Calculated properties

Q: What does r2SCAN give for Rh7Ir5 [Cmmm]?
A: The magnetic moment per atom is 0.00 Bohr magnetons per atom.

Task: estimate the r2SCAN result for Sc$_2$O [I4$_1$/amd, tetragonal].
Answer: magnetic moment per atom 0.00 Bohr magnetons per atom

Q: What does PBEsol give for tetragonal PrPd2As2 [I4/mmm, #139] (remark: 4f moments left out)?
A: The magnetic moment per atom is 0.00 Bohr magnetons per atom.

Q: What does r2SCAN give for Ni$_3$RuSi$_2$ [Pmc2$_1$, orthorhombic]?
A: The magnetic moment per atom is 0.00 Bohr magnetons per atom.

Q: What does r2SCAN give for Zr$_2$TaTe$_6$ [C2/m, monoclinic]?
A: The magnetic moment per atom is 0.00 Bohr magnetons per atom.

Q: What does r2SCAN give for rock-salt titanium nitride [Fm-3m, cubic]?
A: The magnetic moment per atom is 0.00 Bohr magnetons per atom.

Q: What does r2SCAN give for MgTaN2 [P63/mmc] (remark: the magnetic order is undecided)?
A: The magnetic moment per atom is 0.18 Bohr magnetons per atom.

Q: What does r2SCAN give for nickel disilicide (NiSi$_2$) [Fm-3m, cubic]?
A: The magnetic moment per atom is 0.00 Bohr magnetons per atom.

Q: What does r2SCAN give for NaCl-type cerium antimonide (remark: the magnetic order is undecided)?
A: The magnetic moment per atom is 0.00 Bohr magnetons per atom.
When it is measured, the saturation moment per atom is 1 μB (field-aligned paramagnetic phase above the 1/3 plateau, single crystal, SQUID magnetometry).

Task: estimate the r2SCAN+rVV10 result for β-NaFeO2-type zinc germanium nitride.
Answer: magnetic moment per atom 0.00 Bohr magnetons per atom

Task: estimate the r2SCAN result for NaPd$_4$Cd$_8$ [I4/mmm, tetragonal].
Answer: magnetic moment per atom 0.00 Bohr magnetons per atom

Task: estimate the r2SCAN result for ZrFe$_6$Ga$_6$ [Immm, orthorhombic].
Answer: magnetic moment per atom 1.07 Bohr magnetons per atom

Q: What does r2SCAN give for La$_8$Bi$_5$Te [I-4, tetragonal]?
A: The magnetic moment per atom is 0.29 Bohr magnetons per atom.

Q: What does r2SCAN give for iron diboride (FeB$_2$) [Pnma, orthorhombic]?
A: The magnetic moment per atom is 0.00 Bohr magnetons per atom.

Task: estimate the r2SCAN result for ScCu$_2$ [I4/mmm, tetragonal].
Answer: magnetic moment per atom 0.00 Bohr magnetons per atom

Q: What does r2SCAN give for Ti$_3$GeO$_8$ [C222, orthorhombic]?
A: The magnetic moment per atom is 0.00 Bohr magnetons per atom.

Task: estimate the r2SCAN+rVV10 result for Cu$_3$GeTe$_4$ [I-42m, tetragonal].
Answer: magnetic moment per atom 0.00 Bohr magnetons per atom

Q: What does r2SCAN give for ZrRuGe [Ima2]?
A: The magnetic moment per atom is 0.00 Bohr magnetons per atom.

Task: estimate the r2SCAN result for Zr$_2$ZnIn$_3$ [Cmmm, orthorhombic].
Answer: magnetic moment per atom 0.00 Bohr magnetons per atom

Q: What does r2SCAN give for TlInGa$_2$Se$_4$ [I422, tetragonal]?
A: The magnetic moment per atom is 0.00 Bohr magnetons per atom.

Task: estimate the r2SCAN result for Li2CuSn [F-43m].
Answer: magnetic moment per atom 0.00 Bohr magnetons per atom

Q: What does r2SCAN give for Hf$_2$GaC [P6$_3$/mmc, hexagonal]?
A: The magnetic moment per atom is 0.00 Bohr magnetons per atom.

Q: What does r2SCAN give for Sc$_2$MgGa$_2$ [P4/mbm, tetragonal]?
A: The magnetic moment per atom is 0.00 Bohr magnetons per atom.

Task: estimate the r2SCAN result for In$_2$AlN$_3$ [Cmc2$_1$, orthorhombic].
Answer: magnetic moment per atom 0.00 Bohr magnetons per atom

Q: What does r2SCAN give for Zr$_2$Ge [I4/mcm, tetragonal]?
A: The magnetic moment per atom is 0.00 Bohr magnetons per atom.

Q: What does r2SCAN give for Hf$_3$Rh$_2$C$_2$ [P-3m1, trigonal]?
A: The magnetic moment per atom is 0.00 Bohr magnetons per atom.

Q: What does r2SCAN give for lanthanum yttrium oxide (LaYO$_3$) [Ibca, orthorhombic]?
A: The magnetic moment per atom is 0.00 Bohr magnetons per atom.

Task: estimate the r2SCAN result for ZrNb$_2$Al$_4$ [I4/mmm, tetragonal].
Answer: magnetic moment per atom 0.00 Bohr magnetons per atom

Q: What does r2SCAN+rVV10 give for SrPd2Bi2 [P21/m]?
A: The magnetic moment per atom is 0.00 Bohr magnetons per atom.

Task: estimate the r2SCAN result for dinickel boride (Ni$_2$B) [I4/mcm, tetragonal].
Answer: magnetic moment per atom 0.00 Bohr magnetons per atom

Task: estimate the r2SCAN result for Bi$_2$ScO$_6$ [P321, trigonal].
Answer: magnetic moment per atom 0.00 Bohr magnetons per atom

Q: What does r2SCAN give for Sc6SiSe5 [C2/m]?
A: The magnetic moment per atom is 0.00 Bohr magnetons per atom.